DFT results

Compound, Space group, Case, experiment, Functional, Remark, Result
BaFe2Se3, Cmcm, -, "BaFe2Se3 (Pnma): volume = 25.21 Å³/atom (300 K, diffraction)", LDA, -, cell volume per atom 21 Å^3/atom
Sr2OCl2, Cmmm, pressure: 3 GPa, -, PBE, doubtful, direction-averaged hole mass mh (harmonic mean) 2.046 m_0
Au4SnSb, R3, -, -, PBE, -, calculated bandgap energy 0.0 eV
Co2PtNi, Pmmm, -, -, PBEsol, -, formation energy 0.0 eV per atom